Simulation summary

According to LDA, BiTe (P-3m1) (+2.4% biaxial strain in the (0001) plane) has a V/N of 34 Å³ per atom. Experimentally, unstrained BiTe (P-3m1) has a volume of 33.94 Å³/atom (diffraction).